First-principles data

Formula & Symmetry & Case & experiment & Theory & Remark & Result \\
\hline
Y2O2Se & P-3m1, no. 164 & calcium at the yttrium position & - & a hydrogen-like model (on r²SCAN's band mass) & a hydrogen-like estimate & acceptor ionization energy ΔEA from the valence band edge 0.07 eV; trap depth of the deepest defect level, relative to the nearest band edge 0.07 eV \\
Mg20BeSe21 & P1, no. 1 & - & - & HSEsol & - & enthalpy of formation -1.38 eV/atom \\
LaLuB2O6(010) & P-1, no. 2 & - & - & r2SCAN & - & surface energy σ 1.02 J m-2 \\
NiPd3AlGe3 & Pm, no. 6 & - & - & r2SCAN & - & calculated density 8.49 g/cm^3; ΔE vs. competing phases 51 meV per atom; cohesive energy Ec 4.48 eV/atom; electronic density of states at the Fermi level N(EF) 0.24 per eV per atom \\
Cs7LaIr6O21 & P63/mmc, no. 194 & - & - & PBEsol & - & B0 60 GPa \\
CoGeAs & P21/c & (10-1) surface & - & r2SCAN & - & surface energy σ 1.16 J m-2 \\
Ba6V12O35(O2) & P1, no. 1 & - & - & r2SCAN & - & calculated density 3.96 g/cm^3; ΔE vs. competing phases 21 meV per atom \\
Hf2Zr5B4N4 & R-3m, no. 166 & - & - & PBEsol & - & magnetization M 0.00 μB per atom \\
RbScO2 & P63/mmc, no. 194 & - & volume 14.63 Å³/atom (diffraction) & r²SCAN+rVV10 & - & average volume per atom 14.4 A^3/atom \\
RuIr3 & P63/mmc, no. 194 & - & - & r2SCAN & - & calculated density 20.03 g/cm^3; ΔE vs. competing phases 43 meV per atom; cohesive energy Ec 6.92 eV/atom; electronic density of states at the Fermi level N(EF) 1.04 per eV per atom \\
BaSc5Ru4 & P4/nmm, no. 129 & - & - & PBEsol & - & calculated density 5.70 g/cm^3; ΔE vs. competing phases 49 meV per atom; electronic density of states at the Fermi level N(EF) 0.81 per eV per atom \\
TlHg3TiTa3O14 & R-3m & - & - & r²SCAN+rVV10 & - & B0 180 GPa \\
YBiO & P4/nmm & - & - & r²SCAN+rVV10 & - & enthalpy of formation -2.38 eV/atom \\
Sr4CaMgAl4N8 & C2, no. 5 & - & - & PBEsol ΔSCF, scaled to measurement & - & estimated E_abs (Ce³⁺, lowest 4f→5d) 2.04 eV \\
MgAl2SiC3 & P63mc & - & - & HSE06 & - & theoretical minimum direct band gap 3.45 eV \\
Mg30SnTe32 & P-43m, no. 215 & - & - & r²SCAN+rVV10 & - & theoretical band-gap energy 0.49 eV \\